Simulation summary

r2SCAN+rVV10 gives Cd₄Zn₁₂S₁₅ (I4̄3m) an E_f of -0.88 eV/atom.

r2SCAN predicts that Mg63Zn8GeN48 (P3) has an E_f of -0.77 eV/atom.

r2SCAN+rVV10 gives Cs₂HfI₄Cl₂ (I4/mmm) an E_f of -1.76 eV/atom.

r2SCAN+rVV10 gives CsLaThGeS2 (P3m1) an E_f of -1.71 eV/atom.

r2SCAN predicts that KVO₂(OH)₂ (P2₁) has an E_f of -1.94 eV/atom.

HSE06 gives Mg4W3TeO16 (P2) an E_f of -2.25 eV/atom.

r2SCAN predicts that LiZn₂VMoO₈ (R3) has an E_f of -2.12 eV/atom.

r2SCAN gives KTa4W8N16 (P-3m1) an E_f of -0.46 eV/atom.

r2SCAN gives YNbN₂ (Pnma) an E_f of -1.61 eV/atom.

r2SCAN+U predicts that MgNiMn₃O₈ (R3̄m) has an E_f of -1.94 eV/atom.

r2SCAN+rVV10 predicts that RhO₂ (Pnma) has an E_f of -0.91 eV/atom. As measured, RhO2 (P42/mnm) has a formation enthalpy of -244.9 kJ/mol, or -0.8462 eV/atom (powder, 298.15 K, solid-state EMF cell).

r2SCAN gives MnNi₃Pt₄ (I4/mmm) an E_f of -0.29 eV/atom.

HSEsol gives CuZn23Mo7TcN32 (Cm) an E_f of -0.24 eV/atom.

r2SCAN predicts that Ca₄Sc₇ZrO₁₆ (Pmc2₁) has an E_f of -3.63 eV/atom.

r2SCAN predicts that Fe₂AlB₂ (Pbam) has an E_f of -0.32 eV/atom.

r2SCAN gives WRe (Cmme) an E_f of 0.12 eV/atom.

r2SCAN+rVV10 predicts that Na₅In₂Ga₃O₁₀ (C2/m) has an E_f of -2.01 eV/atom.

r2SCAN predicts that Nb3Ni2Si (Imma) has an E_f of -0.39 eV/atom.

r2SCAN gives ScTi₅N₃ (C2/m) an E_f of -1.42 eV/atom.

PBEsol predicts that VNiB3 (Cmcm) has an E_f of -0.60 eV/atom.

r2SCAN gives Ba₂IF₃ (P4/nmm) an E_f of -3.68 eV/atom.

r2SCAN+rVV10 predicts that CdZn₃Ga₄Sb₄Te₄ (Cm) has an E_f of -0.34 eV/atom.

r2SCAN+rVV10 predicts that RaCN₂ (R3̄m) has an E_f of -0.86 eV/atom.

r2SCAN gives Hf10CoSb5 (I422) an E_f of -0.54 eV/atom.

r2SCAN+rVV10 predicts that Mg₈Hg₇RuSe₈S₇Cl (Cm) has an E_f of -0.82 eV/atom.

r2SCAN gives Hg₂Au₂O₇ (Fd3̄m) an E_f of -0.10 eV/atom.

r2SCAN gives Sr₃(BO₃)₂ (R3̄c) an E_f of -3.10 eV/atom.

r2SCAN gives Ga₈BiAs₇ (F4̄3m) an E_f of -0.36 eV/atom.

r2SCAN gives Rh4In3Al (P2/m) an E_f of -0.64 eV/atom.

r2SCAN+rVV10 gives ordered TaTe₁.₅S₀.₅ (P3̄m1) an E_f of -0.57 eV/atom.

r2SCAN gives MnRhB2 (P21/c) an E_f of -0.35 eV/atom.

r2SCAN gives BaWO₄-II an E_f of -2.84 eV/atom. As measured, BaWO4 (I41/a) has a formation enthalpy of -407.7 kcal/mol (298 K).